Computed values

- HfGeTi2S8 (space group Pmm2): GGA-PBE (remark: doubtful: it includes the strain energy of another functional's geometry) formation energy from the elements -1.03 eV atom⁻¹
- Ti₄Cr₂AlSn (space group #166): SevenNet-l3i5 (machine-learned potential) formation energy from the elements -0.21 eV atom⁻¹
- Sr₂ZrTiO₆ (space group #225): GGA-PBEsol formation energy from the elements -3.29 eV atom⁻¹
- Pb₂SnHgTe₄ (space group #123): PET-MAD-S 1.6 (machine-learned potential) formation energy from the elements -0.33 eV atom⁻¹
- Hg3SeTe2 (space group Imm2): GGA-PBEsol formation energy from the elements -0.16 eV atom⁻¹
- InNbCS (space group #160): PET-OMat-S (machine-learned potential) formation energy from the elements -0.12 eV atom⁻¹
- BaSrRuTiO₆ (space group #216): GGA-PBEsol (remark: doubtful: it includes the strain energy of another functional's geometry) formation energy from the elements -2.58 eV atom⁻¹
- Zn4Se3Te (space group P3m1): LDA formation energy from the elements -0.59 eV atom⁻¹
- ordered Hg₀.₂₅Zn₀.₇₅Te (space group #156): SevenNet-l3i5+D3(BJ) (machine-learned potential) formation energy from the elements -0.30 eV atom⁻¹
- ordered W₀.₅Mo₀.₅B (space group #119): LDA (remark: doubtful: it includes the strain energy of another functional's geometry) formation energy from the elements -0.49 eV atom⁻¹
- MoVAl (space group #107): PET-OMat-S (machine-learned potential) formation energy from the elements -0.20 eV atom⁻¹
- NbTi₃O₈ (space group #21): GGA-PBEsol (remark: doubtful: it includes the strain energy of another functional's geometry) formation energy from the elements -3.02 eV atom⁻¹
- Cd4GeS3Te2 (space group I4mm): LDA formation energy from the elements -0.37 eV atom⁻¹
- IrCo₂Pt (space group #12): GGA-PBE (remark: doubtful: it includes the strain energy of another functional's geometry) formation energy from the elements 0.04 eV atom⁻¹
- YMoSi (space group #129): SevenNet-0 (machine-learned potential) formation energy from the elements -0.61 eV atom⁻¹
- BaSnZr₂O₆ (space group #121): GGA-PBE formation energy from the elements -2.82 eV atom⁻¹
- Fe₂PtNi (space group #65): r²SCAN (remark: doubtful: it includes the strain energy of another functional's geometry) formation energy from the elements -0.19 eV atom⁻¹
- Zn₂CdSe₃ (space group #36): GGA-PBE formation energy from the elements -0.67 eV atom⁻¹
- α-CsPbI3 (space group Pm-3m): GGA-PBE (remark: doubtful: it includes the strain energy of another functional's geometry) formation energy from the elements -1.14 eV atom⁻¹; vs experimental value: CsPbI3 (Pnma): formation enthalpy = -538.9 kJ/mol (solution calorimetry in DMSO)
- PtCu₂Al₂ (space group #160): SevenNet-l3i5 (machine-learned potential) formation energy from the elements -0.32 eV atom⁻¹
- Nb₄Sb₂O (space group #187): WC formation energy from the elements -0.44 eV atom⁻¹
- In₂Ga₃BSb₆ (space group #25): PET-OMat-S (machine-learned potential) formation energy from the elements 0.03 eV atom⁻¹
- CuSbSe₂O₈ (space group #6): GGA-PBE formation energy from the elements -0.47 eV atom⁻¹
- GaInAsSb (space group #12): LDA formation energy from the elements 0.02 eV atom⁻¹
- Ni6CuAl (space group P4/mmm): MACE-MPA-0 (machine-learned potential) formation energy from the elements -0.19 eV atom⁻¹
- Nb₃Co₃GeSi₂ (space group #174): GGA-PBEsol formation energy from the elements -0.63 eV atom⁻¹
- Au₂S (space group #224): PW91 (remark: doubtful: it includes the strain energy of another functional's geometry) formation energy from the elements -0.07 eV atom⁻¹
- TiNiGe half-Heusler: PW91 formation energy from the elements -0.70 eV atom⁻¹
- Zr₃S₄Se₂ (space group #156): rev-vdW-DF2 formation energy from the elements -1.60 eV atom⁻¹
- Ge2Si3O10 (space group C2): GGA-PBE formation energy from the elements -2.29 eV atom⁻¹
- EuPdCdIn (space group #216): MACE-MPA-0 (machine-learned potential) formation energy from the elements -0.38 eV atom⁻¹
- SrFeCdBi (space group #139): MACE-MPA-0 (machine-learned potential) formation energy from the elements -0.04 eV atom⁻¹